Calculated properties

With r2SCAN, we obtain for Ca3Ni4Ga4 [I-43m] a nearest neighbours (Ni–Ga) of 2.32 Å and a nearest neighbours (Ca–Ga) of 3.01 Å.
Calculations on CaAuZn2Al [Imm2] with r2SCAN yield a width of hyperbolic range of 0.00 eV and a mean interband ε2 from 800 to 2500 nm of 26.
Calculations on Fe6O5F7 [P1] with r²SCAN+U yield a formation energy of -2.15 eV/atom.
With r²SCAN shifted to the HSE06 gap, we obtain for Cs2Ca(SeO3)2 [R-3m] a refractive index at 589 nm (across c) of 1.82 and a refractive index at 589 nm (along c) of 1.69.
Calculations on Sc3RhGa12 [P4/mmm] with r2SCAN yield an interband ε2 (0.5 eV) of 114, an interband ε2 (0.75 eV) of 64, an interband ε2 (1 eV) of 45, an interband ε2 (1.25 eV) of 44, an interband ε2 (1.5 eV) of 41 and an interband ε2 (2 eV) of 33.
Calculations on Rb4AgPu3O12 [I4/m] with r²SCAN+U yield a calculated band gap of 1.24 eV.
Calculations on Ca3Pd2Ag2 [Cmmm] with r2SCAN yield a resistivity times mean free path along worst axis of 20.5 ×10⁻¹⁶ Ω m².
Calculations on Rb2PuI4Cl2 [P-1] with r²SCAN+rVV10 yield a sizes of spin moments (with spin-orbit coupling, Pu) of 3.81 μB.
Calculations on MgGa4Al [P6/mmm] with r2SCAN yield a reflectance (450 nm) of 85 %, a reflectance (550 nm) of 91 %, a reflectance (633 nm) of 91 % and a reflectance (650 nm) of 91 %.
Calculations on ScAgGa2 [P4/mmm] with r2SCAN yield an interband ε2 (3 eV) of 12 and an interband ε2 (5 eV) of 7.9.
With r2SCAN, we obtain for LiPbUS4 [Imma] a field gradient Vzz (Li) of -0.096 ×10²¹ V/m², a field gradient's asymmetry (Li) of 0.35, a quadrupole coupling size (Li) of 0.092 MHz, a highest NQR line (Li) of 0.047 MHz, a field gradient Vzz (Pb) of -14.5 ×10²¹ V/m² and a field gradient's asymmetry (Pb) of 0.21.
Calculations on Ba6As2NS [P21/c] with r²SCAN+rVV10 yield an electrons per atom (filled shells, Ba 5p) of 6.0, a band centre from the Fermi level (filled shells, Ba 5p) of -14.24 eV, an electrons per atom (filled shells, As 4s) of 1.8, a band centre from the Fermi level (filled shells, As 4s) of -10.08 eV, an electrons per atom (filled shells, As 4p) of 4.8 and a band centre from the Fermi level (filled shells, As 4p) of -2.13 eV.
With r²SCAN + spin-orbit coupling, we obtain for Na3ReO4(OH)2 [P21/m] a valence spin splitting of 0.00 meV, a valence spin splitting coefficient α of 0.00 eV Å, a conduction spin splitting of 0.00 meV and a conduction spin splitting coefficient α of 0.00 eV Å.
Calculations on CaMnPH [P4/nmm] with r2SCAN yield a shear modulus of 41.6 GPa, a Young's modulus of 99.7 GPa, a Poisson ratio of 0.20, a density of 3.34 g/cm³, a hydrostatic bulk modulus of 52.8 GPa and a universal anisotropy index of 0.46.
Calculations on Nd2Pd3Ge5 [Ibam] with r2SCAN yield a mean Bader basin volume (Nd) of 20.1 Å³, a mean Bader basin volume (Pd) of 19.7 Å³ and a mean Bader basin volume (Ge) of 18.3 Å³.
With r2SCAN, we obtain for Nd3VO4Se3 [Pm] an electron density of states mass of 2.4 m_e, an effective density of conduction states at 300 K of 9.5e+19 per cm³, a distance to the next conduction band of its spin of 0.02 eV, a distance to the conduction bottom of the other spin of 0.30 eV, a hole mass of 5.5 m_e and a hole density of states mass of 5.3 m_e.
With r2SCAN, we obtain for Mg3CuGa3 [C2/m] a nearest neighbours (Cu–Ga) of 2.40 Å, a nearest neighbours (Ga–Ga) of 2.51 Å, a nearest neighbours (Mg–Ga) of 2.73 Å and a nearest neighbours (Mg–Cu) of 2.83 Å.
Calculations on Ni14RhCu [Amm2] with r2SCAN yield a states at the Fermi level of 1.20 per eV per atom.
Calculations on Ce3CrN6 [Cmc21] with r2SCAN yield an energy above hull of 0.0 meV/atom, a cohesive energy of 5.76 eV/atom and a density of 6.43 g/cm³.
Calculations on Y7GaS5 [Cmcm] with r2SCAN yield a volume of 22.7 Å³/atom.
Calculations on telluronevskite (Bi3TeSe2) [P-3m1] with r²SCAN+rVV10 yield a bulk modulus of 34 GPa.
Calculations on CaSc2Ga6 [P6/mmm] with r2SCAN yield a states at the Fermi level of 0.40 per eV per atom.
Calculations on LaMgBi3 [Pbcm] with r²SCAN+rVV10 yield a volume of 30.0 Å³/atom.
Calculations on CaN2 [I4/mmm] with r2SCAN yield a shear modulus of 33.2 GPa, a Young's modulus of 88.4 GPa, a Poisson ratio of 0.33, a density of 2.92 g/cm³, a hydrostatic bulk modulus of 82.5 GPa and a universal anisotropy index of 10. In the lab, it shows a bulk modulus of 89 GPa (298 K, synchrotron powder XRD in a diamond-anvil cell).